Crystal & Space group & Case & observed & Functional & Remark & Result \\
\hline
AuCuSn$_2$ intermetallic & Pnnm & (010) surface, 10.8 Å slab & - & WC & doubtful: it includes the strain energy of another functional's geometry & surface energy 0.95 J/m² \\
hafnium zirconium oxide HfZr$_3$O$_8$ & Pmm2 & antimony atom occupying a zirconium lattice site (Sb$_{\mathrm{Zr}}$) (site 1 of 2), substitution level 1/6 & - & rSCAN & - & net spin moment of the cell 1 μB; largest spin moment on one atom 0.249 μB \\
cobalt ferrite & Fd$\bar{3}$m & - & formation enthalpy = -1089 kJ/mol, or -1.612 eV/atom (298 K, Kubaschewski's thermochemical tables) & DFT (PBEsol) & doubtful: it includes the strain energy of another functional's geometry & formation energy -1.10 eV per atom \\
MgAgAs-type TiPtGe & - & bismuth atom occupying a germanium lattice site (Bi$_{\mathrm{Ge}}$), substitution level 1/8 & - & DFT (PBE) & - & lattice constant a 6.042 Å; mean distance from the doped site to its 4 nearest neighbours 2.716 Å; change in volume per atom 2.746 % \\
tantalum molybdenum carbide TaMoC$_2$ & P$\bar{6}$m2 & - & - & DFT (PBE) & doubtful: it includes the strain energy of another functional's geometry & formation energy -0.21 eV per atom \\
Ti$_2$SiGe & P$\bar{6}$m2 & (010) surface, 7.0 Å slab & - & DFT (PBEsol) & - & mean distance to the nearest neighbour 2.442 Å; distance between the film's outermost nuclei 5.253 Å; shortest distance between two atoms 2.393 Å \\
zirconium cobalt nickel silicide ZrCoNiSi$_2$ & I$\bar{4}$m2 & - & - & DFT (PBEsol) & - & lattice constant a 3.710 Å; lattice constant c 9.666 Å \\
akimotoite (magnesium metasilicate) & - & (10$\bar{1}$1) surface, 15.6 Å slab & bulk MgSiO3 (enstatite, Pbca): band gap = 8.8 eV (300 K, normal-incidence specular reflectance) & HSE06@PBE & - & calculated band gap 5.15 eV \\
YGaPb intermetallic & P$\bar{6}$2m & - & - & DFT (PBEsol) & doubtful & density of states within about 0.2 eV of the Fermi level 0.514 states/eV per atom \\
Pb$_4$SSe$_3$ & Pmmm & - & - & PBE0@PBE & - & calculated widest gap near the Fermi level 1.102 eV; calculated gap between filled and empty levels 1.102 eV \\
ScTaC2 & R-3m & (11-20) surface, 7.9 Å film & - & r2SCAN+SOC & - & work function 3.89 eV \\
Bi$_5$SbTe$_9$ & Cm & sheet, 2-layer & - & PBE+D3(BJ) & - & mean distance to the nearest neighbour 3.073 Å; height between the outermost atoms 17.75 Å; mean spacing of the layers 10.17 Å \\